Simulation summary

Measurements on BiNbO4 (Pnna) find a highest zone-centre phonon of 894 cm⁻¹ (powder, Raman scattering at room temperature). PET-MAD-S 1.6 (machine-learned potential) gives bismuth niobium oxide (BiNbO₄) [Cmmm] (remark: without LO-TO splitting) a top zone-centre optical mode of 738 cm^-1. rigid-ion Morse (force field) gives magnesium zirconium tin oxide (Mg₄ZrSnO₈) [F4̄3m] (remark: without LO-TO splitting) a top zone-centre optical mode of 921 cm^-1.